Task: estimate the PBEsol result for the La5Au(1 1 0) surface in P4/mmm (10.5 Å film).
Answer: surface formation energy 0.8 J m⁻²

Task: estimate the HSEsol result for the V(Pt)× defect in Ti3PtC2 in P63/mmc (48-atom cell).
Answer: DOS near EF (about ±0.4 eV) 0.428 states/eV per atom

Task: estimate the HSE06 result for a neutral O vacancy (next to 1 Fe) in LiSr4Fe3O12 in Im-3m (40-atom cell).
Answer: DOS near EF (about ±0.4 eV) 0.114 states/eV per atom, near-EF spin polarization 17.48 % and maximum spin magnetic moment on a single atom 3.117 μ_B

Q: What does HSE06 give for Y3CuAl3Ge2 in P-62m?
A: The DOS near EF (about ±0.2 eV) is 0.361 states/eV per atom.

Task: estimate the rev-vdW-DF2 result for a 2D slab of InGaSSe2 in R3m (1 layer).
Answer: formation energy -0.5 eV atom⁻¹

Q: What does LDA give for Hf6PdIn2 in P-62m?
A: The DOS near EF (about ±0.4 eV) is 1.001 states/eV per atom.

Q: What does PBEsol give for HfTi3C2N2 in R3m?
A: The DOS near EF (about ±0.2 eV) is 0.320 states/eV per atom, the GH is 196.0 GPa, the E_Hill is 474.4 GPa, the elastic stiffness constant C11 is 528.0 GPa, the elastic stiffness constant C12 is 134.7 GPa and the elastic stiffness constant C13 is 155.8 GPa.

Task: estimate the HSE06 result for the (11-20) surface of FeNi6 in R-3 (9.8 Å film).
Answer: DOS near EF (about ±0.2 eV) 0.267 states/eV per atom, near-EF spin polarization -12.73 % and maximum spin magnetic moment on a single atom 3.477 μ_B

Q: What does TASK give for Sr2HgAsSb in Cmc21?
A: The average electron effective mass is 0.14 m₀.

Task: estimate the r2SCAN result for the CsNa2H2F(0 1 0) surface in Immm (9.2 Å film).
Answer: ionisation energy 4.1 eV

Task: estimate the r2SCAN+SOC result for Ag substituting for Ru in Mo3Ru in Pm-3n (1 in 8).
Answer: substitution energy E_sub 1.6 eV

Task: estimate the MS1 result for Si substituting for B (site 5 of 7) in B7N4P3 in Imm2 (7.14% Si).
Answer: calculated widest band gap in the vicinity of the Fermi level 0.722 eV and calculated energy of the lowest unoccupied state relative to the highest occupied state 0.000 eV

Task: estimate the r2SCAN result for Sc12FeAl3 in P4/mmm (remark: doubtful: the cell isn't fully relaxed).
Answer: DOS near EF (about ±0.4 eV) 0.966 states/eV per atom, near-EF spin polarization 34.33 % and maximum spin magnetic moment on a single atom 3.136 μ_B

Task: estimate the r2SCAN result for the (100) surface of CuCd2InS4 in I-42m (11.3 Å film).
Answer: E_vac − E_CBM 4.0 eV

Q: What does PBEsol give for Rb2AgRhCl6 in P-3m1?
A: The calculated direct band gap is 1.425 eV.

Q: What does r2SCAN give for As substituting for S (site 2 of 2) in a sheet of Mo2S2SeTe (12.5% As) (remark: doubtful)?
A: The E_vac − E_CBM is 5.0 eV.

Task: estimate the HSE06 result for a neutral O vacancy (4-fold site) in CaCr2HfO6 in R3 (40-atom cell, from the pure elements) (remark: doubtful: it includes the strain energy of another functional's geometry).
Answer: energy of formation 5.0 eV

Task: estimate the HSE06 result for the Ga2NP(1 1 0) surface in Pmc21 (15.2 Å film).
Answer: calculated direct band gap 1.841 eV

Task: estimate the LDA (VWN) result for the Ge(Al) defect (12-fold site) in Mn3CoAl4 in P4/mmm (1 in 16).
Answer: DOS near EF (about ±0.4 eV) 0.573 states/eV per atom, near-EF spin polarization -29.47 %, net spin magnetization integrated over the cell 27.62 μ_B and maximum spin magnetic moment on a single atom 2.322 μ_B

Q: What does r2SCAN give for the Ti3Ni2(1 1 0) surface in P4/mmm (4.2 Å film)?
A: The DOS near EF (about ±0.2 eV) is 0.962 states/eV per atom.

Q: What does r2SCAN give for the Ba(Sr) defect (18-fold site) in Sr3Ag9In2 in C2/m (1 in 6)?
A: The DOS near EF (about ±0.4 eV) is 0.412 states/eV per atom.

Q: What does HSE06 give for a (100) film of Mn2Ga5 (about 9 Å thick) (remark: doubtful)?
A: The E_vac − EF is 4.1 eV.

Task: estimate the HSE06 result for hashemite (BaCrO4).
Answer: a 9.075 Å, unit cell dimension b 5.611 Å, lattice constant c 7.357 Å, ρ 4.492 g/cm³, mean nearest-neighbour (NN) spacing 1.807 Å and separation of the closest pair of atoms 1.613 Å
In the lab, BaCrO4 (Pnma) shows a = 9.117, b = 5.526, c = 7.335 Å (powder X-ray diffraction at ambient conditions, on the paper's own axes) and a density of 4.5 g/cm³ (orthorhombic, 298 K).

Q: What does r2SCAN give for a neutral Hg-on-Te antisite (site 3 of 5) in Hg2Zn3Te5 in Cm (30-atom cell)?
A: The calculated energy of the lowest unoccupied state relative to the highest occupied state is 0.000 eV.

Task: estimate the r2SCAN result for the La(Ca) defect in CaRhAl5 in P4/mmm (1 in 4).
Answer: a 4.305 Å, lattice constant c 6.957 Å, average distance from the dopant site to its 12 nearest neighbors 3.070 Å and relative variation of the volume per atom 1.705 %

Q: What does r2SCAN give for Ta5Mo3 in P4/mmm?
A: The a is 3.228 Å, the lattice constant c is 13.03 Å, the ρ is 14.59 g/cm³, the mean nearest-neighbour (NN) spacing is 2.767 Å and the separation of the closest pair of atoms is 2.757 Å.

Task: estimate the mBJ result for MgAg2GeSe4 in C2.
Answer: threshold energy for strong absorption (10 per micrometer) 2.209 eV, 589 nm reflectivity 24.96 %, real part of the complex refractive index at 589 nm 2.969, Im(ñ) at 589 nm 0.269, real part of the complex refractive index at 193 nm 2.533 and Im(ñ) at 193 nm 1.707

Q: What does PBEsol give for the (1 0 0) face of stishovite (SiO2) in P42/mnm (10.5 Å film)?
A: The E_vac − E_CBM is 3.9 eV.
Measurements on SiO2 (amorphous) find an electron affinity of 0.9 eV (300 K, approximate).

Q: What does r2SCAN+D3(BJ) give for Sb2Te3Se2 in Cm?
A: The formation energy is 0.0 eV atom⁻¹.

Task: estimate the BLYP+D3(BJ) result for AlIn2GaN4 in I-4.
Answer: mixing energy relative to In3GaN4 and Al3GaN4 in the I-42m structure 12.5 meV atom⁻¹

Task: estimate the HSE06 result for Sr2IrPt3Ge4 in P-4m2.
Answer: DOS near EF (about ±0.4 eV) 0.334 states/eV per atom

Task: estimate the LDA result for Mg2NiS2O2 in Cmmm.
Answer: DOS near EF (about ±0.4 eV) 0.295 states/eV per atom, near-EF spin polarization 26.16 % and maximum spin magnetic moment on a single atom 0.293 μ_B